We ran PBE on the (100) face of orthorhombic Si3GeSn2 (Imm2, No. 44) (8.2 Å film, hydrogen-capped) and found that its ionization energy is 4.36 eV.

We ran HSE06 on a freestanding sheet of rhombohedral antimony telluride (R-3m, No. 166) (1 layer) and found that its ionization energy is 5.09 eV.

When the (11-20) face of rhombohedral AlInN2 (R3m, No. 160) (9.9 Å film) is calculated with HSE06@PBE, the ionization energy is 6.03 eV.

When a freestanding sheet of ZrTiP2Cl2 is calculated with PBEsol (remark: doubtful), the ionization energy is 6.24 eV.

When the (001) face of tetragonal LiBeAs (P4/nmm, No. 129) (6.1 Å film) is calculated with LDA, the ionization energy is 3.49 eV.

When a freestanding sheet of rhombohedral InGaSe2 (R3m, No. 160) (1 layer) is calculated with HSE06@PBE (remark: doubtful), the ionization energy is 6.49 eV.

When the (100) surface of BTaO4 (I41/amd) (9.3 Å film) is calculated with r2SCAN, the ionization energy is 7.58 eV.

We ran SCAN on the (001) face of α-cristobalite germanium dioxide (18.0 Å film) and found that its ionization energy is 8.35 eV.

When the (010) surface of InGa3AsPSb2 (Cm) (10.5 Å film) is calculated with HSE06, the ionization energy is 5.16 eV.

When the (311) face of cubic calcium chloride (Fm-3m, No. 225) (10.0 Å film) is calculated with LDA, the ionization energy is 8.19 eV.

We ran PBEsol on the (11-20) face of rhombohedral ScInO3 (R3c, No. 161) (8.1 Å film) and found that its ionization energy is 6.61 eV.

We ran PBE on the (11-20) face of rhombohedral La2IrAgSb2 (R3m, No. 160) (9.5 Å film) and found that its ionization energy is 3.55 eV.

When the (11-20) face of trigonal GaAl2N3 (P-3m1, No. 164) (8.7 Å film) is calculated with LDA, the ionization energy is 4.96 eV.

When the (111) face of cubic carbon (Fd-3m, No. 227) (16.5 Å film, hydrogen-capped) is calculated with HSE06@PBE, the ionization energy is 3.97 eV.

When the (100) face of orthorhombic In2NAs (Pmn2_1, No. 31) (5.8 Å film) is calculated with HSE06, the ionization energy is 5.64 eV.

When the (11-20) surface of Sn2CGe (R3m) (4.0 Å film) is calculated with PBE, the ionization energy is 4.50 eV.

We ran PBEsol on the (11-20) surface of GaAlN2 (P3m1) (9.4 Å film) and found that its ionization energy is 5.87 eV.

We ran HSEsol on a (110) surface slab of cesium iodide (about 11 Å thick, with Rb for the outermost Cs) and found that its ionization energy is 6.06 eV.

We ran HSEsol on the (11-20) surface of Mg2CdZn2S5 (R3m) (7.9 Å film) and found that its ionization energy is 6.81 eV.

We ran LDA on a sheet of GeO (P4/nmm) (1 layer) and found that its ionization energy is 5.83 eV.

We ran PBEsol+D3 on a freestanding sheet of orthorhombic diindium pentatelluride (Cmc2_1, No. 36) (2 layers) and found that its ionization energy is 4.88 eV.

When the (11-20) face of rhombohedral Al5PAs4 (R3m, No. 160) (6.0 Å film) is calculated with MS2, the ionization energy is 5.61 eV.

We ran r2SCAN on a neutral S vacancy (site 3 of 3) in a sheet of W4SeS7 (36-atom cell) (remark: doubtful) and found that its ionization energy is 5.84 eV.

When the (001) surface of TiO2-II (Pbcn) (9.8 Å film) is calculated with PBEsol, the ionization energy is 7.02 eV. Measurements on TiO2 (P42/mnm) find an ionisation energy of 7.57 eV (single crystal, (001) face, UPS work function plus XPS valence-band edge).